Simulation summary

We ran r²SCAN on YbMo₂Al₄ in #139 and found that its volume is 17 Å³/atom.
We ran r²SCAN on Y3Pt4Ge6 in P21/m and found that its volume is 19 Å³/atom.
We ran r²SCAN on La₅Sn₂C₂ in #55 and found that its volume is 28 Å³/atom.
We ran r²SCAN on TiRhZn₂ in #59 and found that its volume is 14 Å³/atom.
When Pb₂ReO₅ in #13 is calculated with r²SCAN, the volume is 14 Å³/atom.
When K₂ZnSiTe₄ in #121 is calculated with r²SCAN+rVV10, the volume is 31 Å³/atom.
We ran r²SCAN on YSc₂Rh in #71 and found that its volume is 22 Å³/atom.
We ran r²SCAN+rVV10 on Ra2Cd2P3 in C2/m and found that its volume is 28 Å³/atom.
As measured, C10H11NO2 (P21) has a volume of 9.42 Å³/atom (293 K, diffraction). When C₁₀H₁₁NO₂ in #4 is calculated with r²SCAN+rVV10, the volume is 9 Å³/atom.
When La₅Zn₂N₂ in #46 is calculated with r²SCAN+rVV10, the volume is 27 Å³/atom.
When CsKBe2Cl6 in C2/c is calculated with r²SCAN+rVV10, the volume is 31 Å³/atom.
When TaNi₂P in #62 is calculated with r²SCAN, the volume is 12 Å³/atom.
We ran r²SCAN on ordered CaAuGa₀.₅Al₁.₅ in #8 and found that its volume is 20 Å³/atom.
When NaZn2GaS4 in I-42m is calculated with r²SCAN, the volume is 21 Å³/atom.
We ran r²SCAN+rVV10 on Y₅Bi₄Te in #87 and found that its volume is 31 Å³/atom.
In the lab, LaCuO3 (P4/mmm) shows a volume of 11.59 Å³/atom (diffraction). We ran r²SCAN on LaCuO₃ in #14 and found that its volume is 15 Å³/atom.